Computed values

RbGdCdSe3 (rubidium gadolinium cadmium selenide) (space group No. 63) by r2SCAN+rVV10 → site magnetic moment (max.) 6.98 μB, spontaneous magnetization 0.00 T, energy by which FM order is favored over the best competing order -1 meV per magnetic atom
BaRu4Sb12 (barium ruthenium antimonide) (space group No. 204) by DFT-r2SCAN → cell volume per atom 24.3 Å^3/atom
AgSn7Ge16O48 (space group No. 5), (20-1) facet by DFT-r2SCAN → surface energy per unit area 0.93 J m-2
Pt31AuS32 (platinum gold sulfide) (space group No. 71) by DFT-r2SCAN → site magnetic moment (max.) 0.21 μB, spontaneous magnetization 0.00 T, energy by which FM order is favored over the best competing order -15 meV per magnetic atom
NaSr2Ga7 intermetallic (space group No. 21), (110) facet by DFT-r2SCAN → surface energy per unit area 0.61 J m-2
CuSbSe (space group No. 62) by r2SCAN, harmonic → lowest optical phonon frequency ω_opt(Γ) in r2SCAN (< 0 if imaginary) 30 1/cm, largest vibrational wavenumber at the Brillouin-zone centre (r2SCAN, LO shift omitted) 215 1/cm, r2SCAN minimum phonon frequency ω_min over cell-doubling modes (< 0 if imaginary) 19 1/cm, r²SCAN minimum phonon frequency (negative if imaginary, otherwise set to 0) 0 1/cm, maximum phonon wavenumber at the r2SCAN level 215 1/cm, r²SCAN mean phonon frequency 130 1/cm
Ti6CN2 (space group No. 136), (110) facet by DFT-r2SCAN → surface energy per unit area 2.66 J m-2
NaAlTe2 (space group I4/mcm) by r2SCAN+rVV10 → density 4.41 g/cc, decomposition energy (negative if stable) -4 meV/atom, atomisation energy per atom 3.27 eV per atom
MgB (space group Cmcm), (010) surface by DFT-r2SCAN → work function 3.73 eV
CsSmZnTe3 (cesium samarium zinc telluride) (space group No. 63) by r2SCAN+rVV10 → enthalpy of formation -1.31 eV per atom
ScGeTe3 (space group No. 148), neutral Ge vacancy, germanium chemical potential at its upper limit by r2SCAN+rVV10 → formation energy 1.95 eV
AuTi7(CO3)16 (space group P-1) by DFT-r2SCAN → bulk modulus B0 32 GPa
Ba3ThRu2O9 (barium thorium ruthenium oxide) (space group No. 15) by DFT-r2SCAN → cell volume per atom 15.2 Å^3/atom
La4Se7S (space group No. 1) by r2SCAN+rVV10 → magnetic moment 0.00 Bohr magnetons per atom
palladium metaarsenate (PdAs2O6) (space group No. 162) by DFT-HSE06 → site magnetic moment (max.) 1.44 μB, spontaneous magnetization 0.00 T, energy by which FM order is favored over the best competing order -29 meV per magnetic atom [experiment: ordered moment 1.92 μB (for Pd, 5 K, neutron powder diffraction)]
CaNbN2 (calcium niobium nitride) (space group No. 166), (10-14) facet by DFT-PBEsol → work function 2.36 eV